Simulation summary

compound  symmetry  system  method  mean atomic volume [Å³ per atom]  measured
α-quartz SiO2  P3221  +0.8% (0001) biaxial strain  DFT-LDA  12  unstrained SiO2 (P3121): volume 12.56 Å³/atom (diffraction)